Simulation summary

| Compound | Symmetry | Functional | Mean atomic volume [Å³/atom] | experiment |
|---|---|---|---|---|
| HfV₂Co | Cm, #8 | r²SCAN | 14.5 | - |
| Ba₂SnO₃ | P2₁/c, #14 | r²SCAN | 20.7 | - |
| NiCr₂S₄ | C2/m, #12 | r²SCAN | 16.1 | - |
| BiSb₂S₅ | C2, #5 | r2SCAN+rVV10 | 25.2 | - |
| Ag₂NbO₃ | P2₁/c, #14 | r2SCAN+rVV10 | 13.9 | - |
| B₄AsP₃ | P-43m, #215 | r2SCAN+rVV10 | 12.1 | - |
| LaFeSnO₅ | P2₁, #4 | r2SCAN+U+rVV10 | 13.1 | - |
| AgBi₂Te₄ | P3m1, #156 | r2SCAN+rVV10 | 31.5 | - |
| Bi3OsO7 | P21 | r²SCAN | 14.5 | - |
| KTiCd₅ | P-1, #2 | r²SCAN | 23.4 | - |
| C₃H | R-3m, #166 | r2SCAN+rVV10 | 6.0 | - |
| ZnCo₃S₄ | Pmn2₁, #31 | r²SCAN | 18.5 | - |
| Li₅N | Pmmm, #47 | r²SCAN | 14.4 | - |
| Mg₄In₁₄Sb₁₇ | I-4m2, #119 | r2SCAN+rVV10 | 33.9 | - |
| Au₂(O₂)F₆ | P-1, #2 | r2SCAN+rVV10 | 13.9 | - |
| BaY₃InSi₂ | Pmc2₁, #26 | r²SCAN | 28.3 | - |
| GeSb₂Se₅ | Pnma, #62 | r2SCAN+rVV10 | 28.4 | - |
| Fe₄SnSe₃S₂ | P-1, #2 | r2SCAN+rVV10 | 21.8 | - |
| Cu₃SnO₅ | P2₁2₁2₁, #19 | r2SCAN+U | 11.0 | - |
| Pd₂HfTaSe₆ | Cm, #8 | r2SCAN+rVV10 | 22.7 | - |
| PrY₃H₆ | R-3m, #166 | r2SCANh | 14.3 | - |
| HfMoFe₄Ga₂ | P4/mmm, #123 | r²SCAN | 13.6 | - |
| La₂BiS | P6₃/mmc, #194 | r²SCAN | 31.3 | - |
| LiSc₂O₃ | Immm, #71 | r²SCAN | 10.3 | - |
| MoSiO₅ | P4/n, #85 | r2SCAN+rVV10 | 11.8 | - |
| ThN | P63/mmc | r²SCAN | 17.5 | ThN (Fm-3m): volume 17.01 Å³/atom (diffraction) |
| HfMoO₄ | P2/c, #13 | r2SCAN+U | 11.9 | - |
| Pt2CrTiO6 | Pm | r2SCAN+U | 10.8 | - |
| NiIn₂Sb₃ | P2, #3 | r2SCAN+rVV10 | 28.6 | - |
| Ag₂HfO₃ | R3c, #161 | r²SCAN | 15.0 | - |
| SrMnGa2O6 | C2/c | r2SCAN+U | 12.9 | - |
| Re3C | P63/mmc | r²SCAN | 12.4 | - |